Calculated properties

PBEsol predicts that N replacing B (NB) in lanthanum hexaboride [Pm-3m] (1-in-24 replacement) has a lattice constant a of 4.114 Å, a mean distance from the doped site to its 5 nearest neighbours of 1.694 Å and a change in volume per atom of -1.266 %.
PBE gives GeSi5N8 [I-4] a lattice constant a of 6.539 Å and a lattice constant c of 6.587 Å.
PBEsol gives an ultrathin sheet of arsenic(III) selenide a lattice constant a of 4.137 Å, a lattice constant b of 12.02 Å, a mean distance to the nearest neighbour of 2.401 Å, a height between the outermost atoms of 2.941 Å and a mean distance from Se to its 2 nearest neighbours of 2.438 Å.
rev-vdW-DF2 predicts that Ge replacing As (GeAs) (site 1 of 2) in boron arsenide [P-6m2] (x_Ge = 5.56%) has a lattice constant a of 3.394 Å, a lattice constant c of 7.309 Å, a mean distance from the doped site to its 3 nearest neighbours of 1.973 Å and a change in volume per atom of -0.572 %.
r²SCAN predicts that Be substituting for B in BSb [F-43m] (1 in 16) has a lattice constant a of 5.277 Å, a mean distance from the doped site to its 4 nearest neighbours of 2.343 Å and a change in volume per atom of 1.142 %.
PBE gives GaBNP [P3m1] a lattice constant a of 3.209 Å, a lattice constant c of 5.394 Å, a density of 4.333 g/cm³, a mean distance to the nearest neighbour of 1.786 Å and a mean distance from Ga to its 3 nearest neighbours of 1.984 Å.
PBE predicts that BaTiTe2H2 [Pmm2] (at a (100) biaxial strain of +0.75%, indices referred to the ordered structure's axes) has a lattice constant a of 3.831 Å, a lattice constant b of 4.232 Å and a lattice constant c of 7.642 Å.
PBEsol predicts that HFeO2 [Pmn21] has a lattice constant a of 2.773 Å, a lattice constant b of 4.205 Å and a lattice constant c of 4.686 Å.
PBEsol predicts that P replacing O (PO) (site 2 of 6) in MgCdZn6O8 [Cm] (1-in-16 replacement) has a lattice constant a of 10.62 Å, a lattice constant b of 6.548 Å, a lattice constant c of 7.855 Å, a mean distance from the doped site to its 4 nearest neighbours of 2.350 Å and a change in volume per atom of 3.111 %.
PBEsol gives P replacing S (PS) in Pb2SSe [R-3m] (+1.5% biaxial strain in the (0001) plane (cubic {111}), 25% P substitution) a lattice constant a of 4.308 Å, a lattice constant c of 20.18 Å, a mean distance from the doped site to its 6 nearest neighbours of 2.923 Å and a change in volume per atom of -1.329 %.
PBE predicts that BeZnO2 [I-42d] has a lattice constant a of 4.301 Å and a lattice constant c of 8.017 Å.
PBEsol predicts that Si replacing Sb (SiSb) in InBNSb [P3m1] (1 in every 9, with -1.2% equibiaxial strain parallel to (0001) in the ordered crystal's frame) has a lattice constant a of 3.555 Å, a lattice constant c of 6.098 Å, a mean distance from the doped site to its 3 nearest neighbours of 2.069 Å and a change in volume per atom of -0.680 %.
PBEsol gives an ultrathin sheet of gallium(II) telluride a lattice constant a of 4.052 Å and a height between the outermost atoms of 4.986 Å.
PBEsol predicts that Fe2GeSi [P21] has a lattice constant a of 4.525 Å, a lattice constant b of 4.524 Å, a lattice constant c of 4.531 Å, a density of 7.608 g/cm³, a mean distance to the nearest neighbour of 2.312 Å and a β of the conventional cell of 90.62 °.
In the lab, FeTe2 (Pnnm) shows a = 5.29, b = 6.27, c = 3.86 Å (on the paper's own axes). PBE gives marcasite iron ditelluride a lattice constant a of 5.257 Å, a lattice constant b of 6.254 Å and a lattice constant c of 3.891 Å.
PBEsol predicts that P replacing O (PO) in rutile germanium oxide [P42/mnm] (1-in-16 replacement) has a lattice constant a of 4.557 Å, a lattice constant c of 2.939 Å, a mean distance from the doped site to its 3 nearest neighbours of 2.183 Å and a change in volume per atom of 7.856 %.